First-principles data

A15 Ti$_3$Pt, under +4.5% shear between [001] and [110] / DFT-HSE06 (remark: without LO-TO splitting) / ω$_{max}$(Γ): 312 cm-1
Ti$_2$RuSi$_2$ (Immm), +0.8% equibiaxial strain in (001) / PET-OMat-S (machine-learned potential) / energy difference ΔE with respect to the unstrained lattice: 2.494 meV atom⁻¹ / direction-averaged in-plane stress σ$_{ip}$ (positive for tension): 3.206 GPa
Sr$_2$Sn$_3$O$_8$ (C2/m) / DFT-PBEsol / formation energy per atom: -2.19 eV atom⁻¹
MoSTe (R3m), +1% equibiaxial strain in (0001) / HSE06+D3(BJ) / computed lowest direct bandgap: 1.757 eV
Zr$_3$N$_4$ (R$\bar{3}$m) / DFT-HSE06 / computed lowest direct bandgap: 2.105 eV; vs observed: Zr3N4 (cubic Th3P4 type, I-43d): band gap 1.6 eV (direct; spectroscopy combined with theory, soft X-ray spectroscopy)
Hg2Zn3S4Se (R3m) / DFT-PBEsol / direction-averaged hole mass m$_h$ (harmonic mean): 0.179 m0 / Hill shear modulus: 23.49 GPa / E$_{VRH}$: 63.01 GPa / c$_{11}$: 94.40 GPa / c$_{12}$: 50.41 GPa
MgAgSe$_2$O$_6$ (C2/m) / DFT-r2SCAN / electronic density of states near the Fermi level (within about 0.4 eV): 0.211 states/eV per atom
pyrite-type SnO$_2$, under +2.25% shear between [110] and [001] / DFT-r2SCAN / lowest zone-centre optic mode frequency (negative when imaginary): 103.3 cm-1
InVO$_4$ (Cmcm) / DFT-PBEsol (remark: without LO-TO splitting) / ω$_{max}$(Γ): 933 cm-1; vs observed: highest zone-centre phonon 918 cm⁻¹ (Raman)
Li$_2$YScS$_4$ (P2/m) / PET-OMat-S (machine-learned potential) / bulk modulus: 51 GPa
Pt (Fm-3m), +1.5% biaxial strain in the (111) plane / MGGAC / electronic density of states near the Fermi level (within about 0.2 eV): 1.630 states/eV per atom / average Fermi velocity: 4.292 10⁵ m/s / direction-averaged Drude plasma frequency: 8.655 eV / in-plane Drude plasma frequency: 8.361 eV / unscreened plasma frequency along c: 9.215 eV / (ρλ)_avg over directions: 3.959 10⁻¹⁶ Ω m²; vs observed: unstrained Pt (Fm-3m): plasma energy 5.1 eV, plasma energy 6.6 eV (300 K, infrared Drude fit); unstrained Pt (fcc, Fm-3m): plasma energy 5.15 eV (optical)
MgAu$_3$B (Pm$\bar{3}$m) / DFT-PBEsol / lowest zone-centre optic mode frequency (negative when imaginary): -54.82 cm-1